DFT results

At the r²SCAN linear response, Monte Carlo level, orthoferrite SmFeO₃ shows an AFM transition temperature T_N from linear-response Jij of 626 K. In experiments on SmFeO3 (Pnma), the Néel temperature is 674 K (orthoferrite, canted antiferromagnet, printed as Tc).
According to r²SCAN linear response, Monte Carlo, β-CsCoO₂ (transition: Néel) has an AFM transition temperature T_N from linear-response Jij of 375 K. In the lab, CsCoO2 (Cmce) shows a Néel temperature of 423.7 K (by muon-spin relaxation).
According to PBE linear response, Monte Carlo, VCo₂Ga₅ in #84 (transition: Néel) has an AFM transition temperature T_N from linear-response Jij of 253 K.
According to r²SCAN linear response, Monte Carlo, Li₂CaOs₂O₇ in #139 has an AFM transition temperature T_N from linear-response Jij of 529 K.
According to r²SCAN linear response, Monte Carlo, rhombohedral FeF₃ in #167 (transition: Néel) has an AFM transition temperature T_N from linear-response Jij of 490 K. In the lab, it shows a Néel temperature of 363.12 K (rhombohedral, Mössbauer spectroscopy).
According to r²SCAN linear response, Monte Carlo, KLuCo2O5 in P4/mmm has an AFM transition temperature T_N from linear-response Jij of 926 K.
According to r²SCAN linear response, Monte Carlo, CuZnO2 in Pmma has an AFM transition temperature T_N from linear-response Jij of 255 K.
According to r²SCAN linear response, Monte Carlo, In₂VTe₄ in #164 has an AFM transition temperature T_N from linear-response Jij of 61 K.
According to r²SCAN linear response, Monte Carlo, K₂CoPdF₆ in #123 has an AFM transition temperature T_N from linear-response Jij of 478 K.
At the r²SCAN linear response, Monte Carlo level, tetragonal BiFeO₃ shows an AFM transition temperature T_N from linear-response Jij of 409 K. In the lab, BiFeO3 (R3c) shows a Néel temperature of 643 K (bulk form).
At the r²SCAN linear response, Monte Carlo level, SrCrO₂ in #123 (transition: Néel) shows an AFM transition temperature T_N from linear-response Jij of 595 K.
According to PBE linear response, Monte Carlo, Ni₂TiTcO₆ in #148 (transition: Néel) has an AFM transition temperature T_N from linear-response Jij of 473 K.